Simulation summary

Ga2AlAs3 (space group P3m1) by HSE06 → computed smallest valence-to-conduction band gap at the same k-point 1.612 eV
InGaBSb3 (space group P3m1) by RPBE → formation energy 0.21 eV atom⁻¹
corundum-type In2O3, +1% biaxial strain in the (0001) plane by PBE → out-of-plane strain ε⊥ for the (0001) orientation -0.981 %
Ni3Fe (space group Pmmn) by EAM (force field) → volume per atom 10.5 Å3/atom; vs experimental value: Ni3Fe (Pm-3m): volume 11.14 Å³/atom (diffraction)